formula; symmetry; system; observed; functional; remark; highest optical phonon frequency at Γ [cm-1]
Na4MgAu; I422; -; -; MACE-MPA-0 (machine-learned potential); without LO-TO splitting; 233
Ag2K2SeTe; #99; +2% biaxial strain in the (001) plane; -; DFT-PBEsol; without LO-TO splitting; 136
ordered Sn0.75Ge0.25; #115; -2.4% biaxial strain in the (001) plane; -; GFN1-xTB (tight binding); without LO-TO splitting; 229
ordered Hf0.5Zr0.5O2; #115; +1.5% biaxial strain in the (001) plane; -; DFT-PBEsol; without LO-TO splitting; 642
CuInSe2 (copper indium diselenide); #156; -; CuInSe2 (I-42d): highest zone-centre phonon = 212 cm⁻¹ (unpolarised far-infrared reflectivity); vdW-DF-cx; without LO-TO splitting; 225
BaSnS2 (barium tin sulfide); #166; on the lattice of PbSnS2; -; DFT-PBE; without LO-TO splitting; 256
intermetallic CuAl; #227; -; -; DFT-PBEsol; without LO-TO splitting; 328
elpasolite Cs2LiYCl6; Fm-3m; -; -; AM05; without LO-TO splitting; 272
fluorite-type cobalt disilicide; #225; -2.25% biaxial strain in the (111) plane; -; GFN1-xTB (tight binding); without LO-TO splitting; 354
Na2O (sodium oxide); #224; -; -; RPBE; without LO-TO splitting; 399
Hf3Sn3N8 (hafnium tin nitride); #166; -; -; PET-OMAD-S (machine-learned potential); without LO-TO splitting; 731
intermetallic Au2PdIn; #47; -; -; DFT-PBEsol; without LO-TO splitting; 163
Y2ScGaO6 (yttrium scandium gallium oxide); #146; -; -; MACE-MPA-0 (machine-learned potential); without LO-TO splitting; 586
tetragonal BaTiO3; P4mm; -; highest zone-centre phonon = 515 cm⁻¹ (single crystal, Raman); DFT-PBE; without LO-TO splitting; 572
cubic gallium antimonide; -; +1.6% uniaxial strain along [001], other dimensions held; GaSb (F-43m): highest zone-centre phonon = 226 cm⁻¹ (by Raman scattering, on a bulk sample); DFT-PBEsol; without LO-TO splitting; 218
cubic Laves phase HfNi2; -; -; -; PET-OMat-S (machine-learned potential); without LO-TO splitting; 346
Cd5HgSe6 (cadmium mercury selenide); #156; -; -; DFT-PBEsol; without LO-TO splitting; 196
VCr2O6; P-421m; -; -; PET-OMat-S (machine-learned potential); without LO-TO splitting; 765
Y3Sc3InN7; R3m; -; -; PET-OMat-S (machine-learned potential); without LO-TO splitting; 594
BaCaMgO6Te; #216; -; -; DFT-PBEsol; without LO-TO splitting; 768
NbVN2 (niobium vanadium nitride); #25; +0.8% biaxial strain in the (001) plane; -; DFT-PBE; without LO-TO splitting; 608
NaYO2 (sodium yttrium oxide); #141; -; -; DFT-PBE; "doubtful; without LO-TO splitting"; 404
AlB2-type HfB2; P6/mmm; +2.4% biaxial strain in the (0001) plane; -; MACE-MPA-0 (machine-learned potential); without LO-TO splitting; 666
LuBiO3 (lutetium bismuth oxide); #140; -; -; MACE-MPA-0 (machine-learned potential); without LO-TO splitting; 845
zinc-blende gallium phosphide; -; -; highest zone-centre phonon = 367 cm⁻¹ (zinc blende, Raman spectroscopy); DFT (LDA); without LO-TO splitting; 365
CuZnGaSb2 (copper zinc gallium antimonide); #47; -; -; PET-MAD-S 1.6 (machine-learned potential); without LO-TO splitting; 202
CdC12 (cadmium carbide); -; 2D sheet; -; PET-OMat-S (machine-learned potential); without LO-TO splitting; 1553
intermetallic Ta2MoGa; #225; -; -; PET-OMat-S (machine-learned potential); without LO-TO splitting; 203
CdHgZn2Se4 (cadmium mercury zinc selenide); #156; -; -; DFT-PBEsol; without LO-TO splitting; 224
CuAlSiSe4; I-4; -; -; DFT (LDA); without LO-TO splitting; 421
TiO2 (titanium dioxide); #152; -; TiO2 (rutile, P42/mnm): highest zone-centre phonon = 826 cm⁻¹ (B2g, highest Raman-active mode); DFT-r2SCAN; without LO-TO splitting; 957
Ag2Al2Se3Te; #5; -; -; PET-MAD-S 1.6+D3(BJ) (machine-learned potential); without LO-TO splitting; 353